Computed values

Sn2SSe in R-3m, -1.5% biaxial strain in the (11-20) plane by PET-OMat-S (machine-learned potential) (remark: without LO-TO splitting) => highest zone-center phonon 176 cm-1
lutetium lead sulfide Lu3PbS4 in #221, with the lattice vectors of Lu3ScS4 by GGA-PBE (remark: without LO-TO splitting) => highest zone-center phonon 289 cm-1
Ni3Ag3Sn2 intermetallic in #38 by MACE-MPA-0 (machine-learned potential) (remark: without LO-TO splitting) => highest zone-center phonon 186 cm-1
2H-SiC in #186, applied [0001]–[1-100] shear of +3.38% by GGA-PBEsol (remark: without LO-TO splitting) => highest zone-center phonon 828 cm-1 [lab value: unstrained SiC (3-layer polytype, F-43m): highest zone-centre phonon 795 cm⁻¹ (Raman)]
nickel silicide NiSi2 in #225, -2.25% [110] uniaxial strain, lateral dimensions fixed by GFN1-xTB (tight binding) (remark: without LO-TO splitting) => highest zone-center phonon 223 cm-1
AuAl intermetallic in #227, with the lattice vectors of LiAl by LDA (remark: without LO-TO splitting) => highest zone-center phonon 260 cm-1
vacancy-ordered double perovskite Cs2PtI6 by r²SCAN (remark: without LO-TO splitting) => highest zone-center phonon 174 cm-1 [lab value: highest zone-centre phonon 180 cm⁻¹ (powder, far-infrared ATR-FTIR)]
Hg6PAs in #187 by PET-OMAD-S (machine-learned potential) (remark: without LO-TO splitting) => highest zone-center phonon 143 cm-1
barium cobalt palladium arsenide BaCoPdAs2 in #119 by MACE-MPA-0 (machine-learned potential) (remark: not the ground state; without LO-TO splitting) => highest zone-center phonon 196 cm-1
LiMgPdCd intermetallic in #216 by GGA-PBE (remark: without LO-TO splitting) => highest zone-center phonon 338 cm-1
B1 LaP by PBE+D3(BJ) (remark: without LO-TO splitting) => highest zone-center phonon 182 cm-1
tantalum niobium nitride TaNbN2 in #187 by GGA-PBE (remark: without LO-TO splitting) => highest zone-center phonon 603 cm-1